Simulation summary

SevenNet-l3i5 (machine-learned potential) gives hafnium tantalum carbide (Hf2Ta3C5) (R-3m) a Hill shear modulus of 163.5 GPa, an E_Hill of 413.2 GPa, an elastic stiffness constant C11 of 492.6 GPa, an elastic stiffness constant C12 of 173.0 GPa, an elastic stiffness constant C13 of 201.0 GPa and an elastic stiffness constant C33 of 490.6 GPa.
r²SCAN predicts that nickel silicide (NiSi2) (Fm-3m) (under uniaxial strain of +3.6% in the [001] direction) has an electronic DOS in a window of about ±0.2 eV centered on the Fermi energy of 0.272 states/eV per atom and a mean carrier speed at the Fermi energy of 7.172 10⁵ m/s.
PBE+D3(BJ) predicts that MgZn2O3 (P63mc) has an enthalpy of formation of -1.8 eV per atom.
PW91 gives TaAs (Fm-3m) an electronic DOS in a window of about ±0.2 eV centered on the Fermi energy of 0.768 states/eV per atom and a mean carrier speed at the Fermi energy of 6.245 10⁵ m/s.
rSCAN gives barium chloride (BaCl2) (Pnma) ((100) biaxial strain, ε = -2.25%) an electron effective mass of 0.65 m0.
GGA-PBE predicts that MnRh6Co (P-6m2) has a cell volume per atom of 14 Å^3/atom.
MACE-MPA-0 (machine-learned potential) gives Sr5CaSnGeO2 (Amm2) an enthalpy of formation of -1.5 eV per atom.
PET-OMat-S (machine-learned potential) gives SiSn (R3m) ((0001) biaxial strain, ε = -1%) a cell volume per atom of 28 Å^3/atom.
PET-OMat-S (machine-learned potential) gives intermetallic LaYPt4Ga4 (P4mm) ((001) biaxial strain, ε = +2%) an energy relative to the unstrained structure of 2.050 meV atom⁻¹ and a direction-averaged in-plane stress σ_ip (positive for tension) of 0.793 GPa.
GGA-PBE predicts that silver thallium telluride (AgTlTe) (Pnma) ((001) biaxial strain, ε = -0.8%) (remark: doubtful) has an electron effective mass of 0.19 m0.
rev-vdW-DF2 predicts that iron niobium telluride (FeNbTe4) (Pm) (+3% biaxial strain in (001), no Poisson relaxation) has a ⟨d_NN⟩ of 2.670 angstrom, a shortest bond length from Fe to its first coordination sphere of 2.494 angstrom and a longest center-to-vertex distance in the Fe coordination polyhedron of 3.192 angstrom.
PBE+U gives strontium copper iron oxide (Sr2CuFe2O5) (Immm) a theoretical band gap on the k-point mesh, which may exceed the true gap (0 if below 0.1 eV) of 0.55 eV.
DFT-LDA predicts that cubic antiperovskite Ca3GeO (Pm-3m) has a cell volume per atom of 20 Å^3/atom. When it is measured, the volume is 21.14 Å³/atom (diffraction).
GGA-PBE predicts that intermetallic Au5Cu3Sn8 (P-3m1) has an enthalpy of formation of -0.1 eV per atom.
GGA-PBE predicts that Ba2Si (Fm-3m) has a cell volume per atom of 43 Å^3/atom.
GGA-PBE predicts that LiCoF4 (P21/c) has a shortest bond length from F to its first coordination sphere of 1.839 angstrom and a longest center-to-vertex distance in the F coordination polyhedron of 2.038 angstrom.
GGA-PBEsol gives tantalum niobium carbide (TaNbC) (P3m1) (under uniaxial strain of -1% in the [1-100] direction) an avg. transverse strain ε_T of 0.280 %.
DFT-LDA gives Pb2Hg2S3Se (P3m1) (4.5 GPa) a theoretical minimum vertical band gap of 0.292 eV.
rev-vdW-DF2 gives tungsten molybdenum telluride (WMoTe4) (P-6m2) (4 GPa) an a of 3.488 angstrom, a c lattice constant of 13.51 angstrom, a crystal density of 9.222 g/cm3, a ⟨d_NN⟩ of 2.721 angstrom, a shortest bond length from Mo to its first coordination sphere of 2.717 angstrom and a longest center-to-vertex distance in the Mo coordination polyhedron of 2.717 angstrom.
GGA-PBE predicts that GeSi6C6Sn (R3m) (+1% uniaxial strain along [11-20]) has a cell volume per atom of 13 Å^3/atom.
GW (G0W0 from PBEsol) gives MgZnO2 (R3m) (+1% biaxial strain in the (0001) plane) a theoretical band gap of 3.2 eV. In the lab, Mg0.5Zn0.5O (alloy) shows a band gap of 4.5 eV (film).
GGA-PBE gives lithium mercury phosphide (LiHgP) (F-43m) ((111) biaxial strain, ε = +2%) an energy relative to the unstrained structure of 5.023 meV atom⁻¹ and a direction-averaged in-plane stress σ_ip (positive for tension) of 2.022 GPa.
GGA-PBE predicts that Au2Cu3NiSn2 (Pm) has a lowest optical phonon frequency at Γ (imaginary shown as negative) of 37.27 1/cm.
rev-vdW-DF2 gives 1T-PtSe2 (remark: without LO-TO splitting) a highest Γ-point phonon frequency of 213 1/cm.